vdW-DF2 gives matlockite-type BaFCl (space group P4/nmm) a mean atomic volume of 25.0 Å^3/atom. When it is measured, the volume is 23.25 Å³/atom (diffraction).
WC gives ordered InP₀.₅As₀.₅ (space group P4̄m2, No. 115) (remark: doubtful: it includes the strain energy of another functional's geometry) a ΔE relative to P3m1 of -6.32 meV/atom.
DFT (PBEsol) predicts that ordered Zr₀.₅Ti₀.₅Si₀.₅Ge₀.₅ (space group Pmm2, No. 25) has a ΔH_f of -0.59 eV per atom.
DFT (r2SCAN) predicts that YSc2AlN4 (space group P2/m) (-4.5% uniaxial strain along [010]) has a theoretical min. direct gap of 0.479 eV.
GW (G0W0@PBE) predicts that Ba2ZrTiO6 (space group P4mm) (started as P4mm) has a theoretical E_g of 3.92 eV. In experiments on Ba2ZrTiO6 (alloy, Pm-3m), the band gap is 3.3 eV (diffuse reflectance).
SevenNet-0+D3(BJ) (machine-learned potential) predicts that ordered CuGa₀.₅In₀.₅O₂ (space group P3̄m1, No. 164) has a compression modulus of 140 GPa.
DFT (r2SCAN) predicts that HfTi2VO8 (space group Imm2) has an a of 6.495 Å, a unit-cell edge length b of 6.570 Å, a lattice constant c of 6.067 Å, a calculated density of 5.813 g/cm3 and an average nearest-neighbor distance of 1.940 Å.
r2SCAN+rVV10 gives a 2D sheet of Ga₃Te₂Se (remark: doubtful) an E_vac − E_CBM of 3.74 eV.